{"formula": "CoNiPd4", "sg": "Cmmm", "xc": "r2SCAN", "magnetization [T]": 0.60, "degree of spin polarisation at the Fermi energy [%]": -63}
{"formula": "Y12In3Al", "sg": "P4/mmm", "xc": "r2SCAN", "formation enthalpy [eV per atom]": -0.30}
{"formula": "Y6BiAs5", "sg": "C2/m", "xc": "r2SCAN+rVV10", "shear modulus G [GPa]": 53.0, "elastic modulus (E) [GPa]": 130, "lateral contraction ratio ν": 0.22, "ρ [g/cm³]": 6.06, "bulk modulus −V(∂P/∂V) [GPa]": 78.5, "universal anisotropy index A^U": 0.62}
{"formula": "Mg2Zn3Al", "sg": "R-3m", "xc": "r2SCAN", "energy width ΔE of the hyperbolic window [eV]": 0.00, "average interband ε₂ between 800 and 2500 nm": 80}
{"formula": "LaHfTaO6", "sg": "P-31c", "xc": "r2SCAN", "B/G ratio": 2.47, "P-wave velocity VP [km s⁻¹]": 5.38, "transverse speed of sound [km s⁻¹]": 2.76, "average speed of sound [km s⁻¹]": 3.09, "Debye temperature θD [K]": 379, "minimal lattice thermal conductivity (k_min) [W/(m K)]": 1.0}
{"formula": "CsAcAu2Sb2", "sg": "P-3m1", "xc": "r2SCAN+rVV10", "volume per atom [A^3/atom]": 32.4}
{"formula": "AgZn", "sg": "I41/amd", "measured": "AgZn (Pm-3m): formation enthalpy = -13 kJ/mol", "xc": "r2SCAN", "formation enthalpy [eV per atom]": -0.03}
{"formula": "Fr4InSbCl12", "sg": "P4/mmm", "xc": "r2SCAN+rVV10", "volume per atom [A^3/atom]": 31.5}
{"formula": "BaAgAuGeSe4", "sg": "C2", "xc": "HSE06", "computed band-gap energy [eV]": 0.82}
{"formula": "Zr2CuIn3", "sg": "Cm", "xc": "r2SCAN", "position of the reflectivity dip [nm]": 500, "R at the reflectance dip [%]": 45}
{"formula": "Ti4PN3", "sg": "P63/mmc", "xc": "r2SCAN", "Ti 3d projected DOS at the Fermi level (states/eV per Ti atom)": 0.49, "P 3p projected DOS at the Fermi level (states/eV per P atom)": 0.086, "N 2p projected DOS at the Fermi level (states/eV per N atom)": 0.059}
{"formula": "Ba2Ag2In3", "sg": "C2/m", "xc": "r2SCAN", "imaginary dielectric function ε2 (interband only) at 3 eV": 11, "imaginary dielectric function ε2 (interband only) at 5 eV": 3.5}
{"formula": "Y5SiTe4", "sg": "I4/m", "xc": "r2SCAN+rVV10", "barycentre of the filled part of the Te 5p band referenced to the Fermi energy [eV]": -4.39}
{"formula": "Hf2Zr3Cu3", "sg": "Immm", "xc": "r2SCAN", "bandgap calculated with spin–orbit coupling (SOC) [eV]": 0.00}
{"formula": "KTlMnF6", "sg": "P-31c", "xc": "HSE06", "computed direct gap Eg^dir [eV]": 2.73, "bandgap calculated with spin–orbit coupling (SOC) [eV]": 2.72}
{"formula": "Mg(BC4N4)2·6H2O", "sg": "P-1", "xc": "r2SCAN+rVV10", "average Mg Bader charge [e]": 1.78, "average B Bader charge [e]": 2.13, "average C Bader charge [e]": 0.60, "average O Bader charge [e]": -1.29, "average N Bader charge [e]": -1.34, "average H Bader charge [e]": 0.63}
{"formula": "Ti5FeIr4", "sg": "P4/mmm", "xc": "r2SCAN", "shear modulus G [GPa]": 87.6, "elastic modulus (E) [GPa]": 231, "lateral contraction ratio ν": 0.32, "ρ [g/cm³]": 12.1, "bulk modulus −V(∂P/∂V) [GPa]": 211, "universal anisotropy index A^U": 0.16}
{"formula": "Na3Fe(AsO4)(BO3)", "sg": "P21/m", "xc": "r2SCAN+U", "occupation n_3d per Fe atom": 5.6, "DOS-weighted average of E − E_VBM over occupied Fe 3d states [eV]": -6.10, "occupation n_2p per B atom": 1.1, "DOS-weighted average of E − E_VBM over occupied B 2p states [eV]": -3.90, "occupation n_4s per As atom": 0.5, "DOS-weighted average of E − E_VBM over occupied As 4s states [eV]": -9.52}
{"formula": "Sr2ZrTcO6", "sg": "P4/mmm", "xc": "r2SCAN", "formation enthalpy [eV per atom]": -2.97}
{"formula": "Pd8BAs2", "sg": "C2/m", "xc": "r2SCAN", "average Pd Bader charge [e]": -0.06, "average B Bader charge [e]": 0.18, "average As Bader charge [e]": 0.16}
{"formula": "HfZr3Se6", "sg": "C2/m", "xc": "r2SCAN", "spectral reflectance R(λ) at 450 nm [%]": 25, "spectral reflectance R(λ) at 550 nm [%]": 21, "spectral reflectance R(λ) at 633 nm [%]": 31, "spectral reflectance R(λ) at 650 nm [%]": 34}
{"formula": "Ce6PuMg2", "sg": "C2/m", "xc": "r2SCAN", "magnetization [T]": 0.18, "degree of spin polarisation at the Fermi energy [%]": 33}
{"formula": "TeSO4", "sg": "Ima2", "xc": "r2SCAN", "ρ [g/cm³]": 4.11}
{"formula": "lead zirconate", "sg": "Amm2", "xc": "r2SCAN", "occupation n_2p per O atom": 4.9, "DOS-weighted average of E − E_VBM over occupied O 2p states [eV]": -2.17}